Computed values

[HSE06 hybrid DFT] spinel CdAl2Se4: theoretical direct band gap = 2.52 eV, bandgap calculated with spin–orbit coupling (SOC) = 2.38 eV; vs experiment: CdAl2Se4 (I-4): band gap 3.08 eV (13 K, optical energy gap)
[r²SCAN, harmonic] hexagonal YPd3Ga2 (#191): lowest zone-center optical phonon frequency from r2SCAN (imaginary modes shown as negative) = -40 1/cm, highest q = 0 phonon frequency from the analytic part of the r2SCAN dynamical matrix = 256 1/cm, softest cell-doubling zone-boundary phonon in r2SCAN (imaginary frequencies given as negative) = -44 1/cm, largest imaginary phonon frequency (r2SCAN, given as negative, 0 if none) = -44 1/cm, r²SCAN maximum phonon frequency ω_max = 295 1/cm
[r²SCAN+rVV10] Ca2Pt2In (C2/c): ΔH_f = -0.97 eV/atom
[HSE06 hybrid DFT] monoclinic Cu2MgSiSeS3 (#8): theoretical direct band gap = 2.68 eV, bandgap calculated with spin–orbit coupling (SOC) = 2.67 eV, calculated density = 3.74 g/cm3, energy relative to the most stable decomposition products = 7 meV atom⁻¹
[r2SCAN meta-GGA] rhombohedral Li3ScO3 (#148): bulk modulus B_0 = 110 GPa
[r2SCAN meta-GGA] Ba15ZnZr10O35 (I-4), no spin: calculated density = 6.08 g/cm3, atomisation energy per atom = 6.44 eV/atom
[r2SCAN meta-GGA] WPd7 (I4/mmm): calculated density = 12.94 g/cm3, energy relative to the most stable decomposition products = 48 meV atom⁻¹, atomisation energy per atom = 4.64 eV/atom, DOS at E_F = 0.74 per eV per atom
[rev-vdW-DF2] trigonal NdRhCl (#164), ISPIN = 1: ΔH_f = -1.42 eV/atom
[r2SCAN meta-GGA] tetragonal AgCu2SbS4 (#121), (102)-oriented surface: workfunction = 5.57 eV
[r2SCAN meta-GGA] tetragonal SmPd5As (#123): ΔH_f = -0.70 eV/atom
[the study of adsorption in HSE06+D4 (starting from r²SCAN's structures)] 3R-AgInO2, (01-12)-oriented surface (remark: at this coverage): E_ads of OH (HSE06+D4) = 1.841 eV
[r2SCAN meta-GGA] orthorhombic YNiAg (#63), (011)-oriented surface, ISPIN = 1: surface energy per unit area = 1.17 J/m^2
[r2SCAN meta-GGA] tetragonal PrRh2Ge2 (#139), (001)-oriented surface: workfunction = 2.27 eV
[r2SCAN meta-GGA] Co4Al3Si (Im-3m): bulk modulus B_0 = 200 GPa
[r2SCAN meta-GGA] hexagonal Ti3C2P (#194), (11-20)-oriented surface (remark: on (11−20), next to Ti): dissociation barrier of adsorbed H2 (r2SCAN) = 0.06 eV, E_TS for H2 dissociation in r2SCAN = -0.29 eV
[r²SCAN+rVV10] hexagonal SrAlSi (#187): net magnetization = 0.00 Bohr magnetons per atom
[r2SCAN meta-GGA] Ti2Cr3Si (P63/mmc), (11-23) surface, no spin: surface energy per unit area = 2.85 J/m^2
[r2SCAN meta-GGA] Zr4Co7Ge6 (Im-3m), (111) surface (remark: on the Co side of (111), next to Co): dissociation barrier of adsorbed H2 (r2SCAN) = 0.25 eV, E_TS for H2 dissociation in r2SCAN = -0.31 eV
[r²SCAN+rVV10] rhombohedral NaInS2 (#166), ISPIN = 1: theoretical bandgap = 2.30 eV; vs experiment: NaInS2 (R-3m): band gap 2.3 eV
[r2SCAN meta-GGA] MgZr3N (Cmcm): calculated density = 5.55 g/cm3, energy relative to the most stable decomposition products = 33 meV atom⁻¹, atomisation energy per atom = 5.52 eV/atom, DOS at E_F = 0.47 per eV per atom
[r2SCAN meta-GGA] TiAg15 (Pmmm): site magnetic moment (max.) = 0.99 μB, μ_0M = 0.00 T, Fermi-level spin polarization magnitude = 0.00 %, energetic preference for ferromagnetism over the lowest-lying alternative ordering = -25.2 meV per magnetic atom
[r²SCAN+rVV10] rhombohedral NaScTe2 (#166): equilibrium crystal shape (ECS) elongation = 1, equilibrium morphology flatness = 1.04, surface area fraction of the dominant form on the equilibrium crystal shape = 82 %, area-averaged γ of the equilibrium crystal shape (ECS) = 0.432 J/m^2, formation energy ΔE_f for a 5 nm crystallite = -1.301 eV/atom, sphericity of the Wulff shape = 0.84
[r2SCAN meta-GGA] orthorhombic Sc11Pt4Al9 (#65): net magnetization = 0.00 Bohr magnetons per atom
[r²SCAN+rVV10] HgZn3Te4 (Pmn21): mean atomic volume = 29.6 Å³ per atom
[r²SCAN+rVV10] monoclinic Rb2TaNiSe4 (#15) (remark: the magnetic order is undecided): net magnetization = 0.12 Bohr magnetons per atom
[r2SCAN meta-GGA] monoclinic Y4Ni4Ga (#12): G-modulus = 23 GPa, Young's modulus (Y) = 62 GPa
[DFT (PBEsol)] hexagonal CaNbB4 (#191), (0001)-oriented surface: surface energy per unit area = 1.75 J/m^2
[r²SCAN+rVV10] orthorhombic Sc2ZrN3 (#71): net magnetization = 0.00 Bohr magnetons per atom
[r²SCAN+rVV10] cubic HfIn31Sb32 (#215): bulk modulus B_0 = 46 GPa
[r2SCAN meta-GGA] orthorhombic Sr4Zn3Al (#25): bulk modulus B_0 = 28 GPa
[r2SCAN meta-GGA] tetragonal Y7NbPd40Sn8 (#139): net magnetization = 0.00 Bohr magnetons per atom
[r2SCAN meta-GGA] hexagonal ordered Hf0.5Ti0.5Pd3 (#194): mean atomic volume = 15.3 Å³ per atom